At the PBEsol level, Cs3KAc4Cl16 (space group R-3m) shows a mean atomic volume of 32.5 Å3/atom.

At the PET-OMat-S (machine-learned potential) level, NbZnGa (space group P4/nmm) shows a mean atomic volume of 16.0 Å3/atom.

According to r2SCAN, WPd2Pt (space group Fmmm) has a mean atomic volume of 15.0 Å3/atom.

According to PBEsol, W2Mo2Ru10AgIr (space group Imm2) has a mean atomic volume of 14.0 Å3/atom.

According to PBEsol, PdNi2Si4 (space group R-3m) has a mean atomic volume of 13.5 Å3/atom.

At the TM level, Sr2UNiO6 (space group Fm-3m) shows a mean atomic volume of 13.6 Å3/atom.

According to PBEsol, Y2CoS (space group P21/m) has a mean atomic volume of 20.3 Å3/atom.

According to vdW-DF3-opt1, SnGe2SiO8 (space group P2/m) has a mean atomic volume of 9.7 Å3/atom.

According to PBEsol, Sr5MgSn2O (space group Cm) has a mean atomic volume of 29.3 Å3/atom.

According to PBEsol, Sr2La4Sn3O2 (space group I4/mmm) has a mean atomic volume of 28.8 Å3/atom.

At the PBEsol level, VW2Cr3 (space group P4/mmm) shows a mean atomic volume of 13.0 Å3/atom.

According to PBEsol, WVO4 (space group Pmn21) (remark: doubtful) has a mean atomic volume of 10.4 Å3/atom.

According to PET-OMat-S+D3(BJ) (machine-learned potential), ScGaAl2N4 (space group Pm) has a mean atomic volume of 11.6 Å3/atom.

According to HSE06, ScIn2AlGaN5 (space group Cm) has a mean atomic volume of 13.3 Å3/atom.

At the PET-OMat-S (machine-learned potential) level, Ni8In (space group I4/mmm) shows a mean atomic volume of 11.7 Å3/atom.

At the MACE-MPA-0 (machine-learned potential) level, rock-salt thulium arsenide (space group Fm-3m) shows a mean atomic volume of 23.8 Å3/atom. Experimentally, it has a volume of 23.28 Å³/atom (diffraction).